Simulation summary

PBEsol predicts that a (100)-oriented film of La2MgP2 (about 12 Å thick, orientation given in the ordered crystal's axes, with yttrium in place of the outermost lanthanum) has an avg. NN distance rNN of 2.667 angstrom, a thickness between the outermost atoms of 9.519 angstrom and a minimum distance d_min from a substitution site to any atom in the rest of the slab of 2.728 angstrom.
r2SCAN gives the point defect Hf(Mg)^{0} in HfMgPd2 (space group P6_3/mmc) (32-site supercell, all Δμ = 0 relative to the elemental phases) a formation energy E_f of 0.4 eV.
r2SCAN gives a neutral Mo vacancy in Ta3W4Mo (space group R3) (32-atom cell) a mean outward displacement of first-shell atoms from the defect site of 0.020 angstrom and a displacement d_max of the most displaced host atom of 0.080 angstrom.
LAK gives the point defect V(Ta)^{0} (site 2 of 2) in C4Ta3Zr (space group R-3m) (32-site supercell, all Δμ = 0 relative to the elemental phases) (remark: doubtful: it includes the strain energy of another functional's geometry) a formation energy E_f of 3.7 eV.
HSE06 gives a neutral Cu interstitial in GaAl3P2As2 (space group R3m) (32-atom cell) a calculated largest gap near EF of 1.695 eV and a calculated electronic gap between occupied and empty levels of 0.000 eV.
HISS gives KNdS2 (space group R-3m) a magnetic moment of 0.8 μ_B/atom.
PBEsol+DMFT predicts that La3RhAg2In3 (space group P-62m) has a maximum dynamically screened moment of a d shell in the paramagnetic state of 0.073 μB, a largest instantaneous d-shell moment m_inst of 1.189 μB and a m*/m_band of 1.018.
PBEsol gives the point defect H(i)^{0} in Br6MnRbV (space group P312) (27-atom supercell) a density of electronic states g(E) within roughly 0.4 eV on either side of the Fermi level of 0.434 states/eV per atom, a DOS spin polarization near EF of 100 %, a net spin magnetization integrated over the cell of 22 μB and a largest on-site spin moment of 4.418 μB.
PBEsol predicts that the CdO3Sr2 (10-10) surface (space group P-3m1) (9.2 Å thick film) has a calculated band-gap energy of 1.5 eV.
r2SCAN predicts that Ag substituting for Cu in SrAu4CuGa2 (space group R-3m) (1 in 4) has a lattice parameter along the a axis of 4.422 angstrom, a c-axis lattice parameter of 28.07 angstrom, a mean dopant–neighbour distance over the 8 closest atoms of 2.776 angstrom and a ΔV_atom/V_atom of 1.284 %.
LDA predicts that the IrPt8 (001) surface (space group I4/mmm) (3.9 Å thick film) has a vacuum work function of 5.8 eV.
PBEsol gives the point defect H(i)^{0} in NbO-type NW (48-atom supercell) a density of electronic states g(E) within roughly 0.4 eV on either side of the Fermi level of 0.287 states/eV per atom.
PBEsol gives BiIn2S4 (space group Imma) a cell volume per atom of 26 Å3/atom.
MACE-MPA-0 (machine-learned potential) predicts that the MoNb2 (001) surface (space group I4/mmm) (4.9 Å thick film) has a γ_surf of 2.1 J/m2.
DD-r2SCANH predicts that Ca substituting for Li in ferroelectric LiTaO3 (space group R3c) (1 in 8) (remark: doubtful: the k-mesh, or the interpolation on it, may be too coarse) has a calculated largest gap near EF of 4.732 eV, a net spin magnetization integrated over the cell of 1 μB and a largest on-site spin moment of 0.185 μB. When undoped LiTaO3 (R3c) is measured, the band gap is 4.5 eV (UV absorption edge).
r2SCAN gives a (10-10)-oriented film of Mn3Sn (with a thickness of about 9 Å) a magnetic moment of 2.3 μ_B/atom.
SevenNet-l3i5 (machine-learned potential) gives NaAcPb2S4 (space group I-4m2) an incompressibility of 48 GPa.
r2SCAN+SOC predicts that Tl substituting for In in Ba3In2O6 (space group I4/mmm) (1 in 6) (remark: doubtful: it includes the strain energy of another functional's geometry) has a ΔE_sub of 2.7 eV.
HSE06 gives P substituting for Te (site 2 of 2) in RbTe (space group P-62m) (1 in 18) (remark: doubtful: the cells may differ in a second way, such as a distortion that only some of them made, so their differences needn't come from the stated change) a net spin magnetization integrated over the cell of 1 μB and a largest on-site spin moment of 0.286 μB.
r2SCAN+rVV10 gives the point defect Sn(Hf) in cotunnite HfO2 (space group Pnma) (substituted fraction x = 1/8) a calculated largest gap near EF of 3.394 eV and a calculated electronic gap between occupied and empty levels of 3.394 eV. Measurements on undoped HfO2 (phase not stated) find a band gap of 5.8 eV (approximate).
r2SCAN predicts that the (11-20) surface of RuCo2Ni2Al5 (space group Cm) (4.1 Å film) has a density of electronic states g(E) within roughly 0.2 eV on either side of the Fermi level of 0.577 states/eV per atom, a DOS spin polarization near EF of 11.46 % and a largest on-site spin moment of 1.563 μB.
r2SCAN gives a two-dimensional crystal of InScTe3 (space group Cmc2_1) (1L nanosheet) an E_vac − E_CBM of 4.6 eV.
PBEsol predicts that the Pb4Se4SnTe (11-20) surface (space group R-3m) (8.7 Å thick film) has a γ_surf of 0.3 J/m2.
HSE06 predicts that the Co2O7P2 (010) surface (space group P2_1/c) (9.7 Å thick film) (remark: not the ground state) has a calculated band-gap energy of 4.5 eV.